Simulation summary

Crystal; Space group; Method; Remark; Magnetic moment [μB/atom]; lab value
rock-salt VO; Fm-3m; vdW-DF-cx; in its own antiferromagnetic order; 0.0; -
rhombohedral Br3Cr; -; SCAN; -; 0.8; saturation moment per atom = 0.75 μB (BiI3 type, saturation magnetization, easy axis c)
NaO3Os; #62; PBE0; in its own antiferromagnetic order; 0.0; -
hexagonal GaMnPt; #194; SCAN; in its own antiferromagnetic order; 0.0; saturation moment per atom = 1.1 μB (single crystal, 2 K, SQUID-VSM magnetometry)